Computed values

| Compound | Space group | System | Method | Remark | Result | measured |
|---|---|---|---|---|---|---|
| CsLiCl2 | P-4m2 | - | r2SCAN+rVV10 | - | volume 27 A^3/atom | - |
| rhombohedral metaboric acid | R3 | - | DFT (r2SCAN) | - | density ρ 2.52 g cm⁻³; energy above the lowest-energy combination of other phases 40 meV atom⁻¹; cohesive energy per atom 5.49 eV atom⁻¹ | HBO2 (cubic, P-43n): density = 2.487 g/cm³ (single crystal) |
| rhombohedral BiBa<sub>3</sub>As | R3c | - | DFT (r2SCAN) | - | magnetic moment per atom 0.0 Bohr magnetons per atom | - |
| wolframite-type gallium niobate | - | - | HSEsol | - | volume 10 A^3/atom | GaNbO4 (C2): volume = 12.59 Å³/atom (diffraction) |
| TiTaMoO6 | P-31m | transition: Néel | PBE force theorem, Monte Carlo | - | T_N (magnetic force theorem) 335 K | - |
| TlTmTe2 | P63/mmc | - | r2SCAN+rVV10 | 4f moments left out | magnetic moment per atom 0.0 Bohr magnetons per atom | - |
| tetragonal Zn<sub>2</sub>GeS<sub>4</sub> | I-42m | - | DFT (r2SCAN) | - | volume 21 A^3/atom | - |
| rhombohedral Bi<sub>4</sub>La<sub>2</sub>Te<sub>7</sub>F<sub>4</sub> | R-3m | - | r2SCAN+rVV10 | - | magnetic moment per atom 0.0 Bohr magnetons per atom | - |
| orthorhombic erbium chloride | Cmcm | - | hybrid DFT (HSE06) | 4f levels left out | calculated minimum direct band gap 5.11 eV | - |
| orthorhombic Mn<sub>2</sub>Sc<sub>3</sub>Ge<sub>3</sub> | Cmcm | - | DFT (PBE) | - | volume 18 A^3/atom | - |
| anti-NiAs-type niobium nitride | - | - | DFT (r2SCAN) | - | compression modulus 334 GPa | NbN (hexagonal epsilon-NbN, P63/mmc): bulk modulus = 373.3 GPa (ceramic, 300 K, ultrasonic interferometry) |
| tetragonal InAg<sub>2</sub>BSe<sub>4</sub> | I-4 | - | r2SCANh | - | magnetic moment per atom 0.0 Bohr magnetons per atom | - |
| triclinic Au<sub>5</sub>Ag<sub>3</sub>Se<sub>4</sub> | P-1 | - | hybrid DFT (HSE06) | - | calculated minimum direct band gap 1.78 eV | - |
| K3P | Fm-3m | - | AFQMC on cohesion (against r2SCAN+rVV10) | - | AFQMC correction to the cohesive energy -0.12 eV atom⁻¹ | - |
| orthorhombic MoAlBr<sub>8</sub> | Cmcm | - | r2SCAN+U+rVV10 | - | density ρ 4.13 g cm⁻³ | - |
| tetragonal TaTlN<sub>2</sub> | I-42d | - | hybrid DFT (HSE06) | - | calculated bandgap 2.1 eV | - |